Computed values

rhombohedral Sn3Si4Ge7 (R3m) was studied in PET-OMat-S (machine-learned potential), where its GH equals 35.10 GPa, its E_VRH equals 86.90 GPa, its elastic stiffness constant C11 equals 104.2 GPa, its elastic stiffness constant C12 equals 30.03 GPa, its elastic stiffness constant C13 equals 28.34 GPa and its elastic stiffness constant C33 equals 116.0 GPa. Within r2SCAN, zinc-blende ZrC (F-43m) is found to have a unit cell dimension a of 5.090 Å. Within PBE+D3(BJ), an atomically thin sheet of monoclinic ScNbS4 (P2/m) (1 layer) is found to have a formation energy of -1.27 eV/atom. Within PBEsol, an atomically thin sheet of Sc2Ge2S5 is found to have a CBM depth below vacuum of 5.09 eV. trigonal HfZrTi2W8 (P3m1) was studied in r2SCAN, where its electronic DOS in a window of about ±0.4 eV centered on the Fermi energy equals 0.507 states/eV per atom. orthorhombic ordered In0.75Ga0.25As (Amm2) was studied in PBEsol, where its K0 equals 58 GPa. Within r2SCAN, the (110) surface of RuGe (Pm-3m) (4.2 Å film) is found to have an average nearest-neighbour interatomic distance of 2.570 Å, a slab thickness between the outermost nuclei of 2.189 Å and a minimum atomic pair distance r_min of 2.570 Å. trigonal CdGeN2 (P3m1) was studied in PBEsol, where its lowest ω_opt(Γ) (< 0 if imaginary) equals 81.03 cm^-1. Within PBEsol, a (110) slab of cubic Ta (Im-3m) (11.6 Å film) is found to have an average nearest-neighbour interatomic distance of 2.776 Å, a slab thickness between the outermost nuclei of 9.069 Å and a minimum atomic pair distance r_min of 2.760 Å. monoclinic BiSb3Se4Te2 (Pm) was studied in SevenNet-l3i5+D3(BJ) (machine-learned potential), where its formation energy equals -0.24 eV/atom. Within revPBE+D3(BJ), a (11-20) slab of rhombohedral ordered Cd0.5Zn0.5Se (R3m) (4.2 Å film) (remark: doubtful: it includes the strain energy of another functional's geometry) is found to have an E_surf of 0.48 J/m2. Measurements on ZnSe0.5Te0.5 (alloy, F-43m) find a band gap of 2.3 eV. Zn2SeTe (Pm) was studied in MS2, where its theoretical largest energy gap near the Fermi level equals 1.320 eV and its theoretical gap between the highest occupied and lowest unoccupied levels equals 1.320 eV. As measured, Si2N2O (Cmc21) has a formation enthalpy of -888 kJ/mol (powder, 298.15 K, Knudsen-cell mass spectrometry). Si2N2O (Cmc21) was studied in RPBE (remark: doubtful: it includes the strain energy of another functional's geometry), where its formation energy equals -1.45 eV/atom. Within HSE06, trigonal Mg3CdZn2O6 (P3m1) is found to have a theoretical largest energy gap near the Fermi level of 2.180 eV and a theoretical gap between the highest occupied and lowest unoccupied levels of 2.180 eV. A (110) slab of tetragonal FeNi2 (I4/mmm) (8.9 Å film) was studied in AM05, where its electronic DOS in a window of about ±0.2 eV centered on the Fermi energy equals 1.000 states/eV per atom and its highest spin magnetic moment among all atomic sites equals 3.017 Bohr magnetons. rhombohedral In2BiGaO6 (R3) was studied in PBE+D3(BJ), where its electron effective mass equals 0.59 m₀.